Task: estimate the GGA-PBE result for Sc3Mn2Sn7 (Cmmm, no. 65).
Answer: volume 23.4 Å³/atom

Q: What does PBE+D3(BJ) give for WRuO4 (P-6m2, no. 187) (remark: without LO-TO splitting)?
A: The top optical phonon is 701 cm-1.

Task: estimate the GGA-PBEsol result for Hf3VO8 (C2/m, no. 12) (remark: doubtful).
Answer: density of states within about 0.4 eV of the Fermi level 0.278 states/eV per atom and spin polarisation near the Fermi level 99.13 %

Task: estimate the GGA-PBE result for Co5Ge2Si3 (P4/mmm, no. 123).
Answer: calculated band gap 0.00 eV

Task: estimate the GGA-PBEsol result for LuAlO3 (R-3c).
Answer: lowest optical phonon at the zone centre (negative if imaginary) -76.19 cm⁻¹, mean electronic relative permittivity 4.266, long-wavelength refractive index (mean over directions) 2.065 and birefringence (extraordinary less ordinary index) -0.040
Measurements on LuAlO3 (Pnma) find a refractive index of 1.94 (298 K, Ce-activated).

Q: What does GGA-PBE give for LaMnSi2 (Cmcm, no. 63) (+3.6% biaxial strain in the (100) plane)?
A: The net moment is 0.49 μB/atom.
When unstrained LaMnSi2 (Cmcm) is measured, the saturation moment per atom is 0.45 μB (powder, 4.2 K, magnetisation extrapolated to infinite field).

Q: What does r²SCAN give for SnCdSe2 (P4/mmm, no. 123) (-1.2% uniaxial strain along [001]) (remark: doubtful)?
A: The mean Fermi velocity is 7.233 10⁵ m/s.

Q: What does GGA-PBEsol give for tetragonal SrTiO3 (I4/mcm) (+2% uniaxial strain along [001])?
A: The energy relative to the unstrained cell is 3.786 meV/atom and the uniaxial stress, positive in tension is 5.031 GPa.

Q: What does PET-MAD-S 1.6 (machine-learned potential) give for ScAuGa (P6_3mc, no. 186) (-0.8% biaxial strain in the (0001) plane)?
A: The volume is 18.4 Å³/atom.

Q: What does optB88-vdW give for TiAl2 (Cmmm) (remark: without LO-TO splitting)?
A: The top optical phonon is 335 cm-1.

Task: estimate the GGA-PBEsol result for tin telluride (Fm-3m, no. 225) (on the lattice of GeTe) (remark: doubtful).
Answer: density of states within about 0.2 eV of the Fermi level 0.132 states/eV per atom

Task: estimate the AM05 result for vanadium nitride (Fm-3m, no. 225) (on the lattice of NbN).
Answer: net moment 0.26 μB/atom